YWN3 [P212121]
functional: r²SCAN
formation energy: -1.2 eV/atom

BaZrN2 [P4/nmm]
functional: diffusion Monte Carlo on cohesion (with LDA's fixed nodes, against r2SCAN)
correction by diffusion Monte Carlo to the cohesive energy: 0.07 eV per atom

CsCl-type ScCu
functional: GGA-PBE
net magnetic moment: 0.0 μB/atom

SrRh2Ge2 [P4/nmm]
functional: r²SCAN
volume: 19 Å³/atom

TiFe4P2 [P42/mnm]
functional: r²SCAN
formation energy: -0.5 eV/atom

ScRhPdSb [F-43m]
functional: r²SCAN
density: 9.14 g/cm³
cohesive energy: 4.85 eV/atom
states at Fermi level: 0.51 per eV per atom

GaSe [C2/m]
functional: r2SCAN+rVV10, harmonic
lowest optical phonon at Γ (negative if imaginary) by r2SCAN: 54 cm⁻¹
highest phonon at Γ without the LO shift by r2SCAN: 313 cm⁻¹
lowest phonon among the waves that double the cell (negative if imaginary) by r2SCAN: 5 cm⁻¹
most imaginary phonon (negative, or 0 if there is none) by r2SCAN: 0 cm⁻¹
top of the phonon spectrum by r2SCAN: 314 cm⁻¹
mean phonon frequency by r2SCAN: 162 cm⁻¹
observed: GaSe (ε, P-6m2): highest zone-centre phonon = 308 cm⁻¹ (298 K, A1' mode, Raman)

gamma-iron oxyhydroxide [Cmc21]
functional: r2SCAN+U
formation energy: -1.5 eV/atom
observed: formation enthalpy = -549.6 kJ/mol (at 298 K, by acid-solution calorimetry)

cubic perovskite TlCaF3
functional: HSE
formation energy: -3.1 eV/atom

Gd2MgAu3 [P-3m1]
functional: GGA-PBE
volume: 23 Å³/atom

KMnVO4 [I-4]
functional: r2SCAN+U
net magnetic moment: 0.0 μB/atom

CaSnF6 [R-3]
functional: r2SCAN+U
formation energy: -3.3 eV/atom